According to LDA, In2GaAlO6 [P-6m2] (-1% biaxial strain in the (11-20) plane) has a conduction-band effective mass of 0.24 mₑ. According to r²SCAN, defect chalcopyrite ZnGa2Se4 [I-4] (+2% biaxial strain in the (001) plane, other dimensions held) has a conduction-band effective mass of 0.16 mₑ. According to PBEsol, HfWO5 [Pmc21] (on the lattice of TiWO5) (remark: doubtful) has a conduction-band effective mass of 4.04 mₑ. According to AM05, InAlS3 [P6_3/mmc] has a conduction-band effective mass of 0.15 mₑ. At the LDA level, PbSi2C3 [P6_3mc] shows a conduction-band effective mass of 0.59 mₑ. According to rev-vdW-DF2, Bi2O3 [Fd-3m] has a conduction-band effective mass of 0.59 mₑ. At the PBEsol level, Y2GeSiO7 [Cm] (+2% uniaxial strain along [001], other dimensions held) shows a conduction-band effective mass of 0.47 mₑ. At the PBE+D3 level, Mg4ZnO5 [Immm] shows a conduction-band effective mass of 0.33 mₑ. At the RPBE level, In2Al3P2As3 [R3m] shows a conduction-band effective mass of 0.08 mₑ. At the PBE level, MgZn5O6 [Cm] (-1.6% biaxial strain in the (001) plane) shows a conduction-band effective mass of 0.19 mₑ. At the PBE level, CdZn5O6 [Cm] (+2.4% biaxial strain in the (100) plane, other dimensions held) shows a conduction-band effective mass of 0.09 mₑ. According to PBEsol, corundum-type Ga2O3 (+2.4% uniaxial strain along [11-20], other dimensions held) has a conduction-band effective mass of 0.21 mₑ. When Ga2O3 (alpha (corundum, rhombohedral), R-3c) is measured, the electron mass is 0.297 m_e (film, in the basal plane, infrared ellipsometry).